{"formula": "KCrC4H4O10", "sg": "C2/m", "case": "neutral O vacancy (site 1 of 3), 40-atom cell", "xc": "DFT-PBEsol", "calculated width of the largest electronic gap close to EF [eV]": 1.515, "calculated HOMO-LUMO energy gap ΔEHL [eV]": 1.515}
{"formula": "Mg2Hg3Zn2SbTe6", "sg": "P1, no. 1", "case": "closely spaced dopants", "xc": "DFT-HSE06", "remark": "doubtful: the cells may differ in a second way, such as a distortion that only some of them made, so their differences needn't come from the stated change", "calculated width of the largest electronic gap close to EF [eV]": 0.802}
{"formula": "SiO2", "sg": "P6_322, no. 182", "case": "point defect Sb_Si, site fraction 1/12", "xc": "HSEsol", "calculated width of the largest electronic gap close to EF [eV]": 3.074, "calculated HOMO-LUMO energy gap ΔEHL [eV]": 1.743, "cell spin magnetic moment [μB]": 1, "maximum spin magnetic moment on a single atom [μB]": 0.385, "expt.": "undoped SiO2 (phase not stated): band gap 9.0 eV (300 K)"}
{"formula": "2H-AgAlO2", "case": "point defect Pd_Al, site fraction 1/8", "xc": "DD-RSH-CAM", "remark": "doubtful", "calculated width of the largest electronic gap close to EF [eV]": 2.072, "calculated HOMO-LUMO energy gap ΔEHL [eV]": 2.072, "expt.": "undoped AgAlO2 (Pna21): band gap 2.95 eV (powder)"}
{"formula": "Ca2Mg2CuP3", "sg": "P6_3/mmc, no. 194", "case": "point defect P_Cu⁰, supercell of 48 atoms", "xc": "DFT-r2SCAN", "calculated width of the largest electronic gap close to EF [eV]": 0.297, "calculated HOMO-LUMO energy gap ΔEHL [eV]": 0.297}
{"formula": "Cd5ZnS4Se2", "sg": "Pmm2", "case": "neutral Zn-on-Cd antisite (next to 3 S and 1 Se), 24-atom cell", "xc": "DFT-PBEsol", "calculated width of the largest electronic gap close to EF [eV]": 0.816, "calculated HOMO-LUMO energy gap ΔEHL [eV]": 0.816}
{"formula": "Mg3Cd2ZnSe6", "sg": "P3m1, no. 156", "case": "point defect V_Mg⁰ (site 1 of 3), supercell of 48 atoms", "xc": "DD-RSH-CAM", "calculated width of the largest electronic gap close to EF [eV]": 1.832, "calculated HOMO-LUMO energy gap ΔEHL [eV]": 0.420, "cell spin magnetic moment [μB]": 2, "maximum spin magnetic moment on a single atom [μB]": 0.350}
{"formula": "SrBiBS4", "sg": "P-1", "xc": "DFT-HSE06", "calculated width of the largest electronic gap close to EF [eV]": 2.540, "calculated HOMO-LUMO energy gap ΔEHL [eV]": 2.540}
{"formula": "MgZn3O4", "sg": "I4/mmm", "case": "neutral Mg vacancy, 40-atom cell", "xc": "DFT-HSE06", "remark": "doubtful: the moment doesn't fit the electron count, so bands are partly filled on this k-mesh", "calculated width of the largest electronic gap close to EF [eV]": 3.096, "calculated HOMO-LUMO energy gap ΔEHL [eV]": 0.000, "cell spin magnetic moment [μB]": 1, "maximum spin magnetic moment on a single atom [μB]": 0.084, "expt.": "MgZn3O4 (alloy, P63mc): band gap 3.83 eV (film, optical absorption)"}
{"formula": "Ca2In4O7N", "sg": "Cm, no. 8", "case": "closely spaced dopants", "xc": "DFT-PBEsol", "calculated width of the largest electronic gap close to EF [eV]": 1.021, "calculated HOMO-LUMO energy gap ΔEHL [eV]": 0.321}
{"formula": "CaWO4", "sg": "C2/c, no. 15", "case": "point defect V_W⁰, supercell of 24 atoms", "xc": "GW (G₀W₀@r2SCAN)", "remark": "doubtful", "calculated width of the largest electronic gap close to EF [eV]": 3.369}
{"formula": "K2B2Se7", "sg": "P-1", "case": "neutral Se interstitial, 44-atom cell", "xc": "DFT-r2SCAN", "calculated width of the largest electronic gap close to EF [eV]": 1.756, "calculated HOMO-LUMO energy gap ΔEHL [eV]": 1.756}
{"formula": "ordered ZnS0.375Se0.5Te0.125", "sg": "P3m1, no. 156", "case": "point defect Ga_Zn (site 2 of 8), site fraction 1/24", "xc": "DFT-HSE06", "calculated width of the largest electronic gap close to EF [eV]": 0.687, "calculated HOMO-LUMO energy gap ΔEHL [eV]": 0.000}
{"formula": "Cd4Zn2S5Se", "sg": "P3m1, no. 156", "xc": "DFT-HSE06", "calculated width of the largest electronic gap close to EF [eV]": 1.682, "calculated HOMO-LUMO energy gap ΔEHL [eV]": 1.682}
{"formula": "Mg2CdZn3S6", "sg": "Cm, no. 8", "case": "point defect V_S⁰ (next to 4 Zn), supercell of 24 atoms", "xc": "DFT-HSE06", "calculated width of the largest electronic gap close to EF [eV]": 2.403, "calculated HOMO-LUMO energy gap ΔEHL [eV]": 2.403}
{"formula": "layered hexagonal MgMoN2", "case": "point defect Si_Mg, site fraction 1/8", "xc": "DFT-HSE06", "calculated width of the largest electronic gap close to EF [eV]": 0.224, "calculated HOMO-LUMO energy gap ΔEHL [eV]": 0.000}
{"formula": "Cd6HgSe7", "sg": "R3m", "xc": "Hartree-Fock", "calculated width of the largest electronic gap close to EF [eV]": 6.974, "calculated HOMO-LUMO energy gap ΔEHL [eV]": 6.974}
{"formula": "Al4P3As", "sg": "P3m1", "case": "Si substituting for As, 1 in 4", "xc": "rMS-RPBEl", "remark": "doubtful: the moment doesn't fit the electron count, so bands are partly filled on this k-mesh", "calculated width of the largest electronic gap close to EF [eV]": 1.376, "calculated HOMO-LUMO energy gap ΔEHL [eV]": 0.000}
{"formula": "In3Ga5P2As6", "sg": "Cm", "xc": "DFT-HSE06", "calculated width of the largest electronic gap close to EF [eV]": 0.646, "calculated HOMO-LUMO energy gap ΔEHL [eV]": 0.646}
{"formula": "zinc-blende SiC", "case": "substitutional vanadium on the Si site, with 6.25% vanadium", "xc": "LAK", "calculated width of the largest electronic gap close to EF [eV]": 1.659, "calculated HOMO-LUMO energy gap ΔEHL [eV]": 0.000, "expt.": "undoped SiC (3C, F-43m): band gap 2.4 eV (300 K)"}
{"formula": "Ga6AlAs7", "sg": "R3, no. 146", "xc": "RS-DDH", "calculated width of the largest electronic gap close to EF [eV]": 1.401, "calculated HOMO-LUMO energy gap ΔEHL [eV]": 1.401}
{"formula": "ZrS2Br2", "case": "point defect V_S⁰ (site 2 of 2) in a sheet, supercell of 30 atoms", "xc": "DFT-HSE06", "calculated width of the largest electronic gap close to EF [eV]": 2.534, "calculated HOMO-LUMO energy gap ΔEHL [eV]": 2.534}
{"formula": "ordered In0.75Al0.25P0.625As0.375", "sg": "P1, no. 1", "case": "point defect Fe_Al (next to 2 As and 2 P), site fraction 1/4", "xc": "DFT-HSE06", "calculated width of the largest electronic gap close to EF [eV]": 1.081, "calculated HOMO-LUMO energy gap ΔEHL [eV]": 1.081, "cell spin magnetic moment [μB]": 5, "maximum spin magnetic moment on a single atom [μB]": 3.812}
{"formula": "HfGe3Si2N8", "sg": "C2/m, no. 12", "xc": "N12-SX", "calculated width of the largest electronic gap close to EF [eV]": 2.527, "calculated HOMO-LUMO energy gap ΔEHL [eV]": 2.527}
{"formula": "Sr2Sn3O8", "sg": "C2/m, no. 12", "case": "point defect Br_O (site 2 of 3), site fraction 1/16", "xc": "r2SCAN+rVV10", "calculated width of the largest electronic gap close to EF [eV]": 2.623, "calculated HOMO-LUMO energy gap ΔEHL [eV]": 0.000}
{"formula": "γ-TeO2", "sg": "P212121", "case": "Pd substituting for Te, 25% Pd", "xc": "SCAN+rVV10", "calculated width of the largest electronic gap close to EF [eV]": 1.688, "calculated HOMO-LUMO energy gap ΔEHL [eV]": 0.000, "expt.": "undoped TeO2 (P41212): band gap 3.58 eV (powder, 295 K, diffuse reflectance)"}
{"formula": "NaLa2RuO6", "sg": "P21/c", "case": "Li substituting for Na, 1 in 4", "xc": "DFT-HSE06", "remark": "not the ground state", "calculated width of the largest electronic gap close to EF [eV]": 2.415, "calculated HOMO-LUMO energy gap ΔEHL [eV]": 2.415, "cell spin magnetic moment [μB]": 12, "maximum spin magnetic moment on a single atom [μB]": 1.830}
{"formula": "CaAgAsO4", "sg": "I-4, no. 82", "case": "point defect Ag_As⁰, supercell of 28 atoms", "xc": "HSE12", "calculated width of the largest electronic gap close to EF [eV]": 2.160, "calculated HOMO-LUMO energy gap ΔEHL [eV]": 1.010}
{"formula": "TlSe-type In0.5Ga0.5Te", "case": "point defect Sb_Ga, site fraction 1/8", "xc": "HSE12", "calculated width of the largest electronic gap close to EF [eV]": 0.408, "calculated HOMO-LUMO energy gap ΔEHL [eV]": 0.408}
{"formula": "K3LiIrO4", "sg": "C2/c, no. 15", "case": "point defect V_K⁰ (4-fold site), supercell of 36 atoms", "xc": "BEEF-vdW", "calculated width of the largest electronic gap close to EF [eV]": 0.444, "calculated HOMO-LUMO energy gap ΔEHL [eV]": 0.000}
{"formula": "RbMg4P2As", "sg": "P4/mmm", "case": "neutral Mg vacancy, 32-atom cell", "xc": "DFT-r2SCAN", "calculated width of the largest electronic gap close to EF [eV]": 0.976, "calculated HOMO-LUMO energy gap ΔEHL [eV]": 0.000}
{"formula": "Cs2Ba3Cu2Sb2S10", "sg": "P-1, no. 2", "case": "point defect Te_S (site 1 of 5), site fraction 1/20", "xc": "DD-r2SCANH", "calculated width of the largest electronic gap close to EF [eV]": 2.861, "calculated HOMO-LUMO energy gap ΔEHL [eV]": 2.861}